Formula & Symmetry & Functional & HSE06 birefringence & HSE06 refractive index & experimental value \\
\hline
BaTi$_{2}$O$_{5}$ & Cmcm, #63 & HSE06, on the structure from r2SCAN, of the electrons alone, at long wavelengths & 0.111 & 2.219 & - \\
Sc$_{2}$O$_{3}$ & R$\bar{3}$c, #167 & HSE06, on the structure from r2SCAN, of the electrons alone, at long wavelengths & 0.061 & 2.011 & Sc2O3 (Ia-3): refractive index = 1.9943 (single crystal, at 589.3 nm, small-prism refractometry) \\